First-principles data

Compound; Symmetry; System; Theory; Remark; Result; measured
InAsO4; Cmmm; -; DFT (PBEsol); -; formation enthalpy -1.37 eV per atom; InAsO4 (phase not stated): formation enthalpy = -233.8 kcal/mol (298 K)
tetragonal Ru₆WNbSi₄; I4/mmm, #139; [001] axis strained uniaxially by -1%; PET-OMAD-S (machine-learned potential); without LO-TO splitting; highest optical phonon frequency at Γ 412 cm^-1; -
trigonal RhNaS₂; P-3m1, #164; [11-20] axis strained uniaxially by +1%; r2SCAN meta-GGA; -; cell volume per atom 17.9 A^3/atom; -
tetragonal GeSi₄; I-4m2, #119; at 1.5 GPa; MS1; -; theoretical bandgap energy 1.03 eV; Si0.8Ge0.2 (alloy, amorphous): optical gap = 1.62 eV (film, hydrogenated (a-Si1-xGex:H), glow discharge)
monoclinic Mo₂S₂SeTe; Cm, #8; -; HSE06+D3(BJ); -; lowest q = 0 optical phonon frequency ν_opt (minus sign if imaginary) 115.9 cm^-1; -
InGa2AlP4; C2/m; on the lattice of InGa2AlAs4; r2SCAN meta-GGA; -; theoretical bandgap energy 0.00 eV; -
cubic ScGd₃O; Pm-3m, #221; ε_biax = +2.4% in the (001) plane; LDA+U; not the ground state; magnetic moment 4.38 Bohr magnetons per atom; -
tetragonal molybdenum phosphide (MoP); I4₁md, #109; -; HSE06 hybrid DFT; -; "near-Fermi-level density of states (DOS, window half-width ≈ 0.2 eV) 0.432 states/eV per atom; mean magnitude of the group velocity on the Fermi surface 5.276 10⁵ m/s"; -
tetragonal GaZrGe₂; I4/mmm, #139; -; r2SCAN meta-GGA; -; "volumetric mass density 7.151 g/cm³; average distance from each atom to its closest neighbor 2.849 Å; a 4.030 Å; c lattice constant 8.758 Å; ⟨d_NN⟩ (Ge site, 12-fold coordination) 2.933 Å"; -
tetragonal MgAgSr₂; P4/mmm, #123; -; SG4; without LO-TO splitting; highest optical phonon frequency at Γ 163 cm^-1; -
tetragonal TaHfScO₆; P4₂nm, #102; [100] axis strained uniaxially by +4.5%; DFT (PBEsol); -; "lowest q = 0 optical phonon frequency ν_opt (minus sign if imaginary) 58.70 cm^-1; mean clamped-ion dielectric constant 5.139; n_∞ (orientational average) 2.267"; -
ScIn3GaN5; R3m; -0.75% biaxial strain in the (0001) plane; MS2; -; theoretical smallest direct gap 0.482 eV; -
monoclinic Ag₄SrBa₃Se₆; Cm, #8; -; r2SCAN meta-GGA; -; theoretical smallest direct gap 1.518 eV; -
zinc-blende GaAs; F-43m; +3.6% uniaxial strain along [111]; DFT (PBEsol); -; cell volume per atom 23.2 A^3/atom; unstrained GaAs (F-43m): volume = 22.59 Å³/atom (diffraction)
tetragonal V₃ZrN₄; I4/mmm, #139; -; r2SCAN meta-GGA; -; "volumetric mass density 6.487 g/cm³; average distance from each atom to its closest neighbor 2.080 Å; a 4.271 Å; c lattice constant 8.422 Å; ⟨d_NN⟩ (V site, 6-fold coordination) 2.117 Å"; -
TiMnPb; P63/mmc; -; r²SCAN+rVV10; doubtful; theoretical bandgap energy 0.00 eV; -
Cs3Au2I; Immm; on the lattice of Cs3Au2Br; HSE06 hybrid DFT; -; lowest q = 0 optical phonon frequency ν_opt (minus sign if imaginary) 25.43 cm^-1; -
InAl3SbAs3; P3m1; on the lattice of GaAl3SbAs3; GW (G₀W₀@HSE06); -; theoretical smallest direct gap 1.605 eV; -
orthorhombic Mo₂S₃Se; Imm2, #44; -; mBEEF; -; near-Fermi-level density of states (DOS, window half-width ≈ 0.4 eV) 0.515 states/eV per atom; -
tetragonal Ni₂PtCo₅; I4/mmm, #139; -; DFT (PBEsol); -; theoretical bandgap energy 0.00 eV; -
orthorhombic Al₇Cu; Pmmm, #47; -; DFT (PBEsol); -; "electron-phonon coupling constant λ 0.448; conduction-electron mean free path at 300 K 15.08 nm"; -
scheelite-type ScVO4; I41/a; -; r2SCAN meta-GGA; -; "polycrystalline shear modulus in the Voigt-Reuss-Hill approximation 52.16 GPa; isotropic Young's modulus in the Voigt–Reuss–Hill (VRH) scheme 142.3 GPa; elastic stiffness c11 309.0 GPa; elastic stiffness c12 146.7 GPa; elastic stiffness c13 110.9 GPa"; -
monoclinic InCd₂NaSe₃S; Cm, #8; -; MACE-MPA-0+D3(BJ) (machine-learned potential); -; "polycrystalline shear modulus in the Voigt-Reuss-Hill approximation 9.60 GPa; isotropic Young's modulus in the Voigt–Reuss–Hill (VRH) scheme 26.64 GPa; ν (Hill average) 0.388; aggregate compressional wave velocity V_P 3.372 km s⁻¹; polycrystalline transverse sound velocity 1.442 km s⁻¹; Debye temperature (elastic) 159.0 K"; -
orthorhombic PNO₂F₆; Cmmm, #65; at 2 GPa; HSE06+D3; doubtful: two programs disagree under rVV10; "b lattice parameter 6.674 Å; volume strain ε_V -8.394 %"; -